{"formula": "Cd5S4Se", "sg": "#8", "case": "+2% biaxial strain in the (010) plane", "xc": "r²SCAN", "volume [Å3/atom]": 26.6}
{"formula": "W3Pd2Si4", "sg": "C2/m", "xc": "MACE-MPA-0 (machine-learned potential)", "remark": "without LO-TO splitting", "top zone-centre optical mode [1/cm]": 319}
{"formula": "rorisite (CaFCl)", "case": "+3.6% biaxial strain in the (100) plane", "measured": "unstrained CaFCl (P4/nmm): a = 3.89, c = 6.81 Å (X-ray diffraction)", "xc": "PBE", "lattice parameter c [angstrom]": 7.209, "density [g/cc]": 2.820, "average nearest-neighbor distance ⟨dNN⟩ [angstrom]": 2.555, "shortest bond length from F to its first coordination sphere [angstrom]": 2.328, "longest F–neighbour distance in the first coordination sphere [angstrom]": 2.442, "strain perpendicular to the (100) plane [%]": -2.230}
{"formula": "HfVN2", "sg": "P4/mmm", "case": "no spin", "xc": "LAK", "density of states within about 0.4 eV of the Fermi energy [states/eV per atom]": 0.747, "ΔE with respect to the FM-initialized state [meV per V atom]": 639.3}
{"formula": "IrCo", "sg": "#12", "xc": "MACE-MPA-0 (machine-learned potential)", "shear modulus (VRH average) [GPa]": 144.6, "VRH Young's modulus [GPa]": 368.8, "Hill-averaged Poisson ratio": 0.275, "vL (polycrystal) [km s⁻¹]": 5.348, "transverse acoustic velocity vT in polycrystalline form [km s⁻¹]": 2.978, "Debye temperature ΘD from the average sound velocity [K]": 422.2}
{"formula": "ZnSiO3", "sg": "#12", "measured": "ZnSiO3 (C2/c): volume 11.05 Å³/atom (diffraction)", "xc": "vdW-DF2", "volume [Å3/atom]": 10.3}
{"formula": "In3SbPAs", "sg": "#156", "xc": "PET-OMAD-S+D3(BJ) (machine-learned potential)", "bulk modulus B [GPa]": 55}
{"formula": "PbSiGe2", "sg": "#156", "xc": "optB88-vdW", "density of states within about 0.2 eV of the Fermi energy [states/eV per atom]": 0.139}
{"formula": "polar orthorhombic HfO2", "sg": "#29", "measured": "HfO2 (monoclinic, P21/c): band gap 5.8 eV", "xc": "HSE06@PBE", "theoretical band gap Eg [eV]": 6.30}
{"formula": "Mg2CdSn5Se8", "sg": "#6", "case": "+2.4% biaxial strain in the (001) plane", "xc": "rev-vdW-DF2", "cell parameter a [angstrom]": 10.22, "b-axis lattice constant [angstrom]": 4.235, "lattice parameter c [angstrom]": 11.20, "density [g/cc]": 5.022, "average nearest-neighbor distance ⟨dNN⟩ [angstrom]": 2.698, "shortest bond length from Cd to its first coordination sphere [angstrom]": 2.606}
{"formula": "Ba2Zr2V3O12", "sg": "#148", "xc": "vdW-DF-cx", "remark": "doubtful: the average over energy may be far from the value at the Fermi level itself, and can even change the other way", "spin polarization around the Fermi energy [%]": 95.66}
{"formula": "Ba3SnTi2O9", "sg": "#123", "case": "at 4 GPa", "xc": "AM05", "electron band mass [m_e]": 0.63}